Calculated properties

formula	symmetry	system	method	remark	result	lab value
AlIn4P5	I-4m2	-	HSE06	-	cell parameter a 4.110 Å; unit-cell edge length c 29.07 Å; volumetric mass density 4.337 g/cm3; average distance from each atom to its closest neighbor 2.503 Å	-
NbTaC	Fmmm	-	r²SCAN	-	atomic volume 13.0 Å³/atom	-
Mn6N	P-31m	ε_biax = -1.6% in the (0001) plane	SevenNet-l3i5 (machine-learned potential)	without LO-TO splitting	highest optical phonon frequency at Γ 770 cm^-1	-
Al2CuRhTi2	P-6m2	-	HSEsol+SOC	-	density of states N(E) averaged over approximately EF ± 0.2 eV 0.544 states/eV per atom	-
Ru2BaAsP	I4mm	-	PET-OMAD-S (machine-learned potential)	-	atomic volume 20.0 Å³/atom	-
Al4Sb3Se	Pmm2	-	PBEsol	-	formation energy from the elements -0.12 eV/atom	-
ZnCuRu	P4/nmm	-	LDA	-	density of states N(E) averaged over approximately EF ± 0.2 eV 0.486 states/eV per atom	-
Hg2AuBSe4	I-4	-	r²SCAN	-	formation energy from the elements -0.11 eV/atom	-
Ga4InP5	R3m	uniaxial strain ε = +1% along [0001]	r²SCAN	without LO-TO splitting	highest optical phonon frequency at Γ 383 cm^-1	-
rhombohedral germanium telluride	-	shear strain of +1.5% between the [0001] and [1-100] directions	r²SCAN	-	ΔE vs. the undeformed cell 0.523 meV atom⁻¹; shear stress component 0.385 GPa	-
Zn4ScY	C2/m	using the YScAg4 cell parameters	PET-OMat-S (machine-learned potential)	-	lowest zone-center optical phonon frequency (negative if imaginary) -44.43 cm^-1	-
InGa3P2Sb2	P-4m2	-2% biaxial strain in the (001) plane	r2SCANh	-	theoretical smallest direct gap 0.870 eV	-
thortveitite (scandium disilicate)	C2/m	-	HSE06+BSE	-	binding energy of the lowest zero-momentum exciton 1.147 eV; optical gap (lowest bright exciton) 5.830 eV; refractive index at 589 nm including excitonic effects 1.871	refractive index 1.756 (thortveitite, single crystal, at 589 nm, least principal value)
YGe3	Pm-3m	-	TM	-	atomic volume 19.0 Å³/atom	-
ZnCd2MgSe4	R3m	-	r²SCAN	-	total (electronic + ionic) dielectric constant 9.2	-
AlTaNb	Imma	using the NbWAl cell parameters	PET-OMat-S (machine-learned potential)	-	lowest zone-center optical phonon frequency (negative if imaginary) 40.72 cm^-1	-
InBN2	P-4m2	uniaxial strain ε = +3% along [001]	r²SCAN	-	ΔE vs. the undeformed cell 9.537 meV atom⁻¹; stress along the uniaxial loading direction (positive for tension) 10.57 GPa	-
HfLi2Br6	R-3	-	SCAN	doubtful: it includes the strain energy of another functional's geometry	formation energy from the elements -1.80 eV/atom	-
Al6NP5	Pmm2	-	LDA	-	atomic volume 18.0 Å³/atom	-
InGeSb	P63mc	using the InSnSb cell parameters	r²SCAN	-	lowest zone-center optical phonon frequency (negative if imaginary) 27.79 cm^-1	-
Al5P4As	Imm2	at 8 GPa	PET-MAD-S 1.6 (machine-learned potential)	-	lattice thermal conductivity (κxx + κyy + κzz)/3 at 300 K 57.13 W/(m K); isotopically pure lattice thermal conductivity κ_pure at 300 K, averaged over x, y and z 57.13 W/(m K)	-
SnCu2O2	C2/c	using the Cu2PbO2 cell parameters	PBEsol	-	lowest zone-center optical phonon frequency (negative if imaginary) 32.46 cm^-1	-
CdMn2SnO6	R3	-	PBEsol	-	lowest zone-center optical phonon frequency (negative if imaginary) 111.6 cm^-1	-
ZnBaGe	P63/mmc	ε_biax = +0.8% in the (0001) plane	HSEsol	-	atomic volume 27.2 Å³/atom	unstrained ZnBaGe (P63/mmc): volume 27.68 Å³/atom (diffraction)